Computed values

crystal  space group  system  measured  method  remark  result
MgPbPAs  I212121  -  -  HSE  -  calculated min. direct gap 0.759 eV
Na2LaBiS4  P2/m  -  -  GGA-PBEsol  -  static dielectric constant ε0 27.6
HgMn4S2Te3  R3m  -  -  r²SCAN+rVV10  not the ground state  calculated electronic band gap 0.25 eV
AgBiF4  I41/amd  +2.4% biaxial strain in the (001) plane, other dimensions held  -  PBEsol+D3  -  calculated min. direct gap 2.854 eV
rock salt ScP  Fm-3m  -  -  GGA-PBEsol  -  compression modulus 105 GPa
hcp Ru  P63/mmc  -  -  rSCAN  -  electronic DOS in a window of about ±0.2 eV centered on the Fermi energy 0.756 states/eV per atom; Fermi velocity averaged over the Fermi surface 7.106 10⁵ m/s
Si4CGe3  P3m1  -  -  GFN1-xTB (tight binding)  -  min. optical phonon freq. at Γ (imag. as negative) -37.62 cm⁻¹
Ag2Ni3Sn2  R-3m  -  -  vdW-DF3-opt2  -  V/N 15.7 Å^3/atom
rhombohedral LaFeO3  -  uniaxial strain ε = -1% along [0001]  unstrained LaFeO3 (orthorhombic perovskite, Pnma): ordered moment = 4.6 μB (for Fe)  PBEsol+SOC  -  electronic DOS in a window of about ±0.2 eV centered on the Fermi energy 0.609 states/eV per atom; largest local spin magnetic moment μ_spin 3.133 μB; max. abs. orbital moment on a single atom 0.061 μB
Ti2TaMoNb2C6  C2  -  -  PET-OMat-S (machine-learned potential)  -  V/N 10.8 Å^3/atom
Ti3Ru4Pt  Pmmm  -  -  r²SCAN  -  electronic DOS in a window of about ±0.2 eV centered on the Fermi energy 0.595 states/eV per atom
PSeCl  P3m1  -  -  MS0  -  orientationally averaged effective hole mass (harmonic average) 0.882 m0